ordered Sn0.5Ge0.125Si0.375 (No. 1); SCAN; density of electronic states g(E) within roughly 0.4 eV on either side of the Fermi level 0.071 states/eV per atom
NbRh (No. 11); DFT (PBEsol); average volume per atom 15.5 Å^3/atom [experimental value: NbRh (P4/mmm): volume 15.38 Å³/atom (diffraction)]
Pt2Se3 (C2/m), neutral Se interstitial, 30-atom cell; r2SCAN+D3(BJ); maximum host-atom displacement 0.734 Å
Y3GaN (R-3m), Si substituting for Ga, 1 in 7; DFT (PBEsol); density of electronic states g(E) within roughly 0.4 eV on either side of the Fermi level 0.381 states/eV per atom
Sn4S5 (I4/m), (001) surface, 8.3 Å film; hybrid DFT (HSE06) (remark: doubtful: it includes the strain energy of another functional's geometry); surface energy σ 0.21 J/m^2
Ba2SrTaO6 (No. 12), (010) surface, t_film = 12.1 Å; hybrid DFT (HSE06); density of electronic states g(E) within roughly 0.2 eV on either side of the Fermi level 0.632 states/eV per atom
Ag7Cu3 (No. 99); PET-OMAD-S (machine-learned potential); frequency of the lowest Γ-point optical mode (negative values denote imaginary frequencies) 42.79 cm⁻¹
PtZn2Al (No. 194), neutral aluminum vacancy, 32-atom supercell, elemental reference states; DFT (PBEsol) (remark: doubtful); defect formation energy 1.79 eV
Ca2Ir2InSn3 (Cm), (010) surface, 10.8 Å film; PET-OMat-S (machine-learned potential); surface energy σ 0.96 J/m^2
SrZn (No. 62), (001) surface, t_film = 6.2 Å; optB88-vdW (remark: doubtful); density of electronic states g(E) within roughly 0.2 eV on either side of the Fermi level 0.740 states/eV per atom
TaIr7 (No. 225), neutral tantalum vacancy, 32-site supercell; DFT (r2SCAN); mean outward displacement of first-shell atoms from the defect site -0.012 Å; maximum host-atom displacement 0.012 Å
Ti4CuGa5 (No. 83), (110) surface, t_film = 4.4 Å; hybrid DFT (HSE06); density of electronic states g(E) within roughly 0.2 eV on either side of the Fermi level 0.686 states/eV per atom